Calculated properties

Task: estimate the GFN1-xTB (tight binding) result for B2NP (space group Pmm2) (at p = 1.5 GPa).
Answer: volume per atom 11.7 Å3/atom

Task: estimate the DFT-PBE result for Zn2SrGe2 (space group I4/mmm) ((001) biaxial strain, ε = +2%).
Answer: volume per atom 21.5 Å3/atom

Task: estimate the DFT-PBE result for WTaSi4 (space group C2/m) ((010) biaxial strain, ε = +1.2%).
Answer: volume per atom 14.4 Å3/atom

Q: What does MACE-MPA-0+D3(BJ) (machine-learned potential) give for LaPIn2O6 (space group P-3m1)?
A: The volume per atom is 14.4 Å3/atom.

Q: What does MACE-MPA-0 (machine-learned potential) give for ordered ScAl1.5In1.5O6 (space group R3)?
A: The volume per atom is 11.0 Å3/atom.

Task: estimate the MACE-MPA-0 (machine-learned potential) result for Rh3Cu3Al2 (space group R-3m).
Answer: volume per atom 13.6 Å3/atom

Q: What does optB86b-vdW give for ordered In0.5Ga0.5Te (space group P-6m2)?
A: The volume per atom is 33.3 Å3/atom.

Q: What does GFN1-xTB (tight binding) give for ordered AlP0.75As0.25 (space group Pmm2)?
A: The volume per atom is 21.4 Å3/atom.

Task: estimate the DFT (r2SCAN) result for β-silicon carbide (under uniaxial strain of +3.6% in the [110] direction).
Answer: volume per atom 10.6 Å3/atom
Measurements on unstrained SiC (F-43m) find a volume of 10.35 Å³/atom (diffraction).

Task: estimate the DFT-PBE result for fluorite-type CuAl2 (space group Fm-3m) (at p = 10 GPa).
Answer: volume per atom 15.0 Å3/atom
As measured, CuAl2 (I4/mcm) at ambient pressure has a volume of 14.96 Å³/atom (diffraction).

Q: What does AM05 give for 4H-germanium?
A: The volume per atom is 23.2 Å3/atom.
In the lab, Ge (Fd-3m) shows a volume of 22.63 Å³/atom (298 K, diffraction).

Task: estimate the DFT-PBE result for MnSe (space group Fm-3m) (remark: not the ground state).
Answer: volume per atom 19.3 Å3/atom
In the lab, it shows a volume of 20.66 Å³/atom (diffraction).

Task: estimate the SevenNet-l3i5 (machine-learned potential) result for Al2NbTi3C2 (space group P-3m1) (ordered P-3m1 structure with 17% unlike-atom pairs).
Answer: volume per atom 14.2 Å3/atom

Q: What does DFT (r2SCAN) give for LiBSiO4 (space group I-4)?
A: The volume per atom is 9.4 Å3/atom.
Measurements on it find a volume of 9.29 Å³/atom (diffraction).

Q: What does MACE-MPA-0 (machine-learned potential) give for AlHfC2 (space group R-3m) ((0001) biaxial strain, ε = +1%)?
A: The volume per atom is 11.6 Å3/atom.

Q: What does DFT-PBE give for ordered W0.5Mo0.5N (space group Pmm2)?
A: The volume per atom is 10.3 Å3/atom.

Task: estimate the optB88-vdW result for indium bismuthide (InBi) (space group P4/nmm).
Answer: volume per atom 32.6 Å3/atom
As measured, it has a volume of 29.88 Å³/atom (diffraction).

Q: What does DFT-PBEsol give for Re2TaTi (space group Pmmm) ((010) biaxial strain, ε = -1%)?
A: The volume per atom is 15.1 Å3/atom.

Task: estimate the DFT (LDA) result for Hg2PCl (space group P3m1).
Answer: volume per atom 26.7 Å3/atom

Q: What does rigid-ion Morse (force field) give for ordered Ge0.5Si0.5O2 (space group I-4m2)?
A: The volume per atom is 9.6 Å3/atom.

Q: What does PET-OMAD-S (machine-learned potential) give for zincblende gallium bismuthide (space group F-43m)?
A: The volume per atom is 31.6 Å3/atom.

Q: What does PET-OMat-S (machine-learned potential) give for ordered Ga0.8Al0.2As (space group I-4) ((001) biaxial strain, ε = -2.4%)?
A: The volume per atom is 23.1 Å3/atom.

Task: estimate the PET-OMAD-S+D3(BJ) (machine-learned potential) result for CdI2-type tin diselenide ((0001) biaxial strain, ε = -1.2%).
Answer: volume per atom 23.3 Å3/atom
In the lab, unstrained SnSe2 (P-3m1) shows a volume of 25.73 Å³/atom (diffraction).

Task: estimate the DFT-PBE result for BiCuTe2 (space group R3m) (at p = 4 GPa).
Answer: volume per atom 26.0 Å3/atom